Computed values

* Ag2 In1 in Pmm2, -1.2% biaxial strain in the (100) plane: PBE+D3 (remark: doubtful) energy difference ΔE with respect to the unstrained lattice 2.118 meV/atom
* P1 W1 in I4$_{1}$md: DFT (r2SCAN) V/N 14.5 A^3/atom [experiment: P1 W1 (Pnma): volume 14.39 Å³/atom (diffraction)]
* O1 Sn1 in Pmn2$_{1}$, -0.5% biaxial strain in the (010) plane: HSE06@PBE theoretical lowest direct bandgap 2.514 eV [experiment: unstrained O1 Sn1 (P4/nmm): smallest direct gap 2.27 eV]
* Mg1 O4 Sc2 in R3m: SevenNet-l3i5 (machine-learned potential) V/N 12.5 A^3/atom